First-principles data

PBEsol predicts that orthorhombic Al2Ru [No. 70] has a lowest q = 0 optical phonon frequency ν_opt (minus sign if imaginary) of 133.1 1/cm.
PBEsol gives rutile GeO2 [P42/mnm] (+4.5% shear strain between [001] and [110]) a lowest q = 0 optical phonon frequency ν_opt (minus sign if imaginary) of 147.3 1/cm, a mean high-frequency relative permittivity of 4.475 and a mean long-wavelength refractive index of 2.115. When unstrained GeO2 (P42/mnm) is measured, the electronic permittivity is 4.4 (along c). When unstrained GeO2 (tetragonal, rutile, P42/mnm) is measured, the refractive index is 2.05.